Within GGA-PBE, CuCrAsI (R3m) (+3% biaxial strain in the (0001) plane) is found to have an atomic volume of 23.5 Å^3/atom.
Within r2SCAN+rVV10, Hf2ZrSe6 (P-31m) (at 1.5 GPa) is found to have a computed lowest direct bandgap of 1.456 eV.
Ba4TeSe3 (Pm-3m) was studied in GGA-PBE, where its formation energy per atom equals -1.99 eV/atom.
Within r2SCAN meta-GGA, IrRh (Pmmm) is found to have a density of electronic states g(E) within roughly 0.2 eV on either side of the Fermi level of 1.079 states/eV per atom.
Within GGA-PBEsol, CdGeAs4P2 (P-6m2) (at 6 GPa) is found to have a density of electronic states g(E) within roughly 0.2 eV on either side of the Fermi level of 0.296 states/eV per atom.
Na2LiNi3O6 (P-1) (-3% biaxial strain in the (010) plane) was studied in RPBE, where its density of electronic states g(E) within roughly 0.4 eV on either side of the Fermi level equals 0.339 states/eV per atom, its spin polarisation in the vicinity of the Fermi level equals 88.73 % and its highest spin magnetic moment among all atomic sites equals 0.785 μB.
Experiment gives V (Im-3m) a volume of 13.88 Å³/atom (diffraction). Within SevenNet-0 (machine-learned potential), bcc vanadium is found to have an atomic volume of 13.5 Å^3/atom.
Zn2AsBr (P2) (+1.6% biaxial strain in the (001) plane) was studied in PET-MAD-S 1.6+D3(BJ) (machine-learned potential), where its atomic volume equals 23.3 Å^3/atom.
PtHg (P4/mmm) was studied in PET-OMat-S (machine-learned potential), where its formation energy per atom equals 0.06 eV/atom.
CoPt3GeSi3 (Pm) (-0.75% uniaxial strain along [100]) was studied in PET-OMat-S (machine-learned potential), where its strain energy equals 0.384 meV atom⁻¹ and its applied uniaxial stress (σ > 0 for tension) equals -1.112 GPa.
Within MACE-MPA-0+D3(BJ) (machine-learned potential), InGaTe2 (R3m) is found to have a lowest zone-centre optic mode frequency (negative when imaginary) of 40.90 1/cm.
Within PBE+D3(BJ), W2SSe3 (P-6m2) (P-6m2 order with 15% unlike pairs) is found to have a relative energy vs. the P-3m1 ordering with 20% heteroatomic pairs of 1.344 meV atom⁻¹.
Li2TaOsS6 (R3) was studied in MACE-MPA-0 (machine-learned potential), where its single-crystal elastic constant C44 equals 13.54 GPa.
Within DFT-LDA, Os (P63/mmc) (+3% biaxial strain in the (11-20) plane) is found to have a lowest zone-centre optic mode frequency (negative when imaginary) of 149.8 1/cm.
Within GGA-PBE, Cs2Li2SiO4 (P-1) (-3.6% biaxial strain in the (100) plane, other dimensions held) is found to have a computed band gap of 4.28 eV.
Within PET-OMat-S (machine-learned potential), PtNiSi2 (P4mm) is found to have an atomic volume of 13.3 Å^3/atom.
Within DFT-LDA, ZrTi5 (P-6m2) (+2% uniaxial strain along [11-20]) is found to have a computed band gap of 0.00 eV.
Within PET-OMAD-S (machine-learned potential), WMoN2 (P3m1) (+3.6% uniaxial strain along [11-20], other dimensions held) is found to have a strain energy of 20.71 meV atom⁻¹ and an applied uniaxial stress (σ > 0 for tension) of 18.12 GPa.
CdHgTe2 (P3m1) (+2.4% uniaxial strain along [1-100]) was studied in Stillinger-Weber (force field), where its strain energy equals 2.845 meV atom⁻¹ and its applied uniaxial stress (σ > 0 for tension) equals 1.133 GPa.
Within PET-OMat-S+D3(BJ) (machine-learned potential), MgB2I8 (P-3m1) is found to have an atomic volume of 38.7 Å^3/atom.
LaTiO3 (lanthanum titanium trioxide) (Pnma) (on the lattice of LaLuO3) was studied in DFT-LDA, where its mean distance to the closest neighbouring atom equals 2.175 Å and its average nearest-neighbor distance at the 6-coordinate Ti site equals 2.099 Å.
CuAu-I-type Ga2SbAs was studied in GGA-PBE, where its B0 equals 51 GPa.
NaTl-type lithium aluminide was studied in GGA-PBE, where its atomic volume equals 16.0 Å^3/atom.
Within DFT-LDA, W4SeTe7 (P3m1) is found to have a computed band gap of 0.60 eV.